Simulation summary

When Sr3MnSi2O8 (P-3m1) is calculated with HSE06, the optical permittivity ε_opt is 3.10, the optical index n is 1.76, the birefringence Δn is 0.046, the optical reflectivity at photon energies below E_g is 0.076 and the optical polarizability is 18.1 Å³ per formula unit.
When CaLaPS (R3m) is calculated with HSE06, the optical permittivity ε_opt is 7.17, the optical index n is 2.68, the birefringence Δn is 0.184, the optical reflectivity at photon energies below E_g is 0.208 and the optical polarizability is 16.5 Å³ per formula unit.
When Y2CBr2 (R-3m) is calculated with r2SCAN and r2SCAN+rVV10, the optical permittivity ε_opt is 6.72, the ionic part of the relative permittivity is 17.8, the optical index n is 2.59, the birefringence Δn is 0.671, the optical reflectivity at photon energies below E_g is 0.197 and the optical polarizability is 18.5 Å³ per formula unit.
When KSr4(BO3)3 (Ama2) is calculated with r²SCAN, the optical permittivity ε_opt is 2.93, the ionic part of the relative permittivity is 7.29, the optical index n is 1.71, the birefringence Δn is 0.036, the optical reflectivity at photon energies below E_g is 0.069 and the optical polarizability is 21.3 Å³ per formula unit.
When KPt2Se3 (R-3m) is calculated with HSE06, the optical permittivity ε_opt is 8.22, the optical index n is 2.87, the birefringence Δn is 1.094, the optical reflectivity at photon energies below E_g is 0.233 and the optical polarizability is 25.2 Å³ per formula unit.
We ran r²SCAN on KNaSO4 (P3m1) (remark: has imaginary modes) and found that its optical permittivity ε_opt is 2.26, its optical index n is 1.50, its birefringence Δn is 0.008, its optical reflectivity at photon energies below E_g is 0.040, its optical polarizability is 6.82 Å³ per formula unit and its highest polar longitudinal optical phonon frequency is 1251 cm^-1. Experiment gives it a refractive index of 1.494 (powder, at 589 nm, along c, grain immersion).
When ZnGa2Se2S2 (P1) is calculated with r²SCAN, the optical permittivity ε_opt is 6.11, the ionic part of the relative permittivity is 3.10, the optical index n is 2.47, the birefringence Δn is 0.049, the optical reflectivity at photon energies below E_g is 0.180 and the optical polarizability is 23.8 Å³ per formula unit.
We ran r2SCAN+U and HSE06 on MnSb3(PO4)6 (P1) and found that its optical permittivity ε_opt is 2.79, its ionic part of the relative permittivity is 3.69, its optical index n is 1.67, its birefringence Δn is 0.037, its optical reflectivity at photon energies below E_g is 0.063 and its optical polarizability is 39.5 Å³ per formula unit.
When ZnGa2O4 (Imma) is calculated with HSE06, the optical permittivity ε_opt is 3.77, the optical index n is 1.94, the birefringence Δn is 0.013, the optical reflectivity at photon energies below E_g is 0.103 and the optical polarizability is 8.23 Å³ per formula unit. Experiment gives ZnGa2O4 (Fd-3m) an electronic permittivity of 3.78 (single crystal, infrared ellipsometry). Experiment gives ZnGa2O4 (spinel, Fd-3m) a refractive index of 2.074 (single crystal, at 300 nm, ellipsometry).
When nickel chromite (Ima2) is calculated with r2SCAN+U and HSE06, the optical permittivity ε_opt is 4.68, the ionic part of the relative permittivity is 4.70, the optical index n is 2.16, the birefringence Δn is 0.042, the optical reflectivity at photon energies below E_g is 0.135 and the optical polarizability is 9.50 Å³ per formula unit.
When La2NiRuO6 (P21/c) is calculated with HSE06, the optical permittivity ε_opt is 5.45, the optical index n is 2.33, the birefringence Δn is 0.028, the optical reflectivity at photon energies below E_g is 0.160 and the optical polarizability is 17.6 Å³ per formula unit.
When BaSn2IF5 (Pmma) is calculated with r²SCAN (remark: has imaginary modes), the optical permittivity ε_opt is 4.01, the optical index n is 2.00, the birefringence Δn is 0.246, the optical reflectivity at photon energies below E_g is 0.112, the optical polarizability is 22.1 Å³ per formula unit and the highest polar longitudinal optical phonon frequency is 483 cm^-1.